At the r2SCAN+rVV10 level, Lu3InN2 (lutetium indium nitride) (P63/mmc) shows a V/N of 17.0 Å3/atom.
According to DFT (r2SCAN), Sc3AlC4 (scandium aluminum carbide) (Immm) has a V/N of 11.6 Å3/atom.
At the DFT (r2SCAN) level, the Mn-Fe-Co compound MnFe6Co2 (C2/m) shows a V/N of 11.7 Å3/atom.
According to HSE06+D3, Ba2TeI2 (R-3m) has a V/N of 45.5 Å3/atom.
As measured, MgS (Fm-3m) has a volume of 17.61 Å³/atom (diffraction). At the r2SCAN+rVV10 level, MgS (F-43m) shows a V/N of 22.4 Å3/atom.
At the r2SCAN+U level, CaNiAs2O7 (P-1) shows a V/N of 12.0 Å3/atom.
At the DFT (r2SCAN) level, Mn2Pd5Cu (I4/mmm) shows a V/N of 14.4 Å3/atom.
At the r2SCAN+rVV10 level, the Mg-Au compound MgAu2 (I4/mmm) shows a V/N of 17.3 Å3/atom.
At the r2SCAN+rVV10 level, Y3Ge2 (yttrium germanide) (P4/mbm) shows a V/N of 24.3 Å3/atom.
Experimentally, Cu3AsS4 (Pmn21) has a volume of 18.37 Å³/atom (diffraction). At the hybrid DFT (HSE06) level, Cu3AsS4 (Pmn21) shows a V/N of 18.5 Å3/atom.
At the r2SCAN+rVV10 level, ScBO2Se (Cmc21) shows a V/N of 16.6 Å3/atom.
According to DFT (r2SCAN), Fe3GaC (iron gallium carbide) (R-3m) has a V/N of 11.3 Å3/atom.
At the DFT (r2SCAN) level, SrCa2Y6O12 (P-6) shows a V/N of 14.2 Å3/atom.
According to DFT (r2SCAN), Ti9GeO20 (C2/m) has a V/N of 10.3 Å3/atom.
According to DFT (r2SCAN), Ba3Ru2O7 (barium ruthenium oxide) (I4/mmm) has a V/N of 14.4 Å3/atom.
At the rev-vdW-DF2 level, BiSbTe3 (R3m) shows a V/N of 33.8 Å3/atom.